Calculated properties

Calculations on ω-Mo with vdW-DF3-opt1 yield an atomic volume of 16 Å^3/atom. Experimentally, Mo (Im-3m) has a volume of 15.57 Å³/atom (diffraction).
Calculations on CsNaZn2AsP (#6) (2:2 superlattice) with HSE06 yield an atomic volume of 26 Å^3/atom.
Calculations on ordered ZnS0.5Te0.5 (#122) with PBEsol yield an atomic volume of 23 Å^3/atom.
With PBEsol, we obtain for CuPN2 (#122) an atomic volume of 9 Å^3/atom.
With SevenNet-0 (machine-learned potential), we obtain for Nb6CoRh (#115) (2:2 superlattice) an atomic volume of 17 Å^3/atom.
With SevenNet-0 (machine-learned potential), we obtain for MnCoN2 (#115) (4:4 superlattice) an atomic volume of 10 Å^3/atom.
Calculations on MoPdPt (#67) (2:2 superlattice) with EAM (force field) yield an atomic volume of 15 Å^3/atom.
Calculations on V2SiGeO4 (#166) (1:1 superlattice) with PET-OMat-S (machine-learned potential) (remark: doubtful: it relaxed to a cell whose proportions differ from the given one's by over 8%) yield an atomic volume of 12 Å^3/atom.
With EAM (force field), we obtain for Zr8FeNiCo2 (#89) (1:1 superlattice) (remark: doubtful: it relaxed to a cell whose proportions differ from the given one's by over 8%) an atomic volume of 18 Å^3/atom.
With PBEsol, we obtain for Pt2Pd2Fe3Co3 (#25) (1:1 superlattice) an atomic volume of 13 Å^3/atom.
With PET-OMAD-S (machine-learned potential), we obtain for Zr2PdAuGa2 (P-6m2) (1 + 1 superlattice) an atomic volume of 17 Å^3/atom.
Calculations on Ba3PtAu8 (#166) with r2SCAN yield an atomic volume of 23 Å^3/atom.
With r2SCAN+D3(BJ), we obtain for BaCaMg4Sb4 (#65) (1:1 superlattice) an atomic volume of 29 Å^3/atom.
With PBEsol+D3, we obtain for RbBrCl2 (#166) an atomic volume of 29 Å^3/atom.
Calculations on ZrScCu4Ag6 (#25) (1:1 superlattice) with MACE-MPA-0 (machine-learned potential) yield an atomic volume of 17 Å^3/atom.
Calculations on LiNbO3-type ZnSnO3 with HSE06 yield an atomic volume of 11 Å^3/atom.
Calculations on ordered Ti3Ta0.5Nb0.5 (#25) (1:1 superlattice) with PBEsol yield an atomic volume of 17 Å^3/atom.
Calculations on HfRh2AsP (P3m1) (1 + 1 superlattice) with PET-OMat-S (machine-learned potential) yield an atomic volume of 17 Å^3/atom.
Calculations on YFeC2 (#9) with SevenNet-0 (machine-learned potential) yield an atomic volume of 12 Å^3/atom.
With r2SCAN, we obtain for cubic perovskite YAlO3 an atomic volume of 10 Å^3/atom. Experiment gives YAlO3 (P63/mmc) a volume of 12.34 Å³/atom (diffraction).
Calculations on YSiGe (P6/mmm) (1 + 1 superlattice) with LDA yield an atomic volume of 19 Å^3/atom.
With r2SCAN, we obtain for Zr2HfGeO8 (#82) (1:1 superlattice) an atomic volume of 11 Å^3/atom.
With r2SCAN, we obtain for AgAuIn4 (P-3m1) (4 + 4 superlattice) an atomic volume of 23 Å^3/atom.
Calculations on Hf3SnN (Cmcm) with PBEsol yield an atomic volume of 17 Å^3/atom.
Calculations on cubic CaZrO3 (#221) with HSE06 yield an atomic volume of 14 Å^3/atom. In the lab, it shows a volume of 12.99 Å³/atom (diffraction).
Calculations on Sc2AuTl (#123) with r2SCAN+SOC yield an atomic volume of 21 Å^3/atom.
With PBEsol, we obtain for fluorite-type SnO2 an atomic volume of 11 Å^3/atom. Experimentally, SnO2 (P42/mnm) has a volume of 11.92 Å³/atom (diffraction).
With r2SCAN+rVV10, we obtain for Cu3Au-type SnNi3 an atomic volume of 12 Å^3/atom. In the lab, it shows a volume of 13.03 Å³/atom (diffraction).
Calculations on Hf4Ir3Rh3 (#67) (2:2 superlattice) with PBEsol yield an atomic volume of 16 Å^3/atom.
Calculations on ordered Ba0.5Sr0.5O (#187) (1:1 superlattice) with rigid-ion Morse (force field) yield an atomic volume of 19 Å^3/atom.
With PBEsol, we obtain for TiTa (#59) an atomic volume of 17 Å^3/atom.
Calculations on V2Rh (#12) with HSE06 yield an atomic volume of 13 Å^3/atom.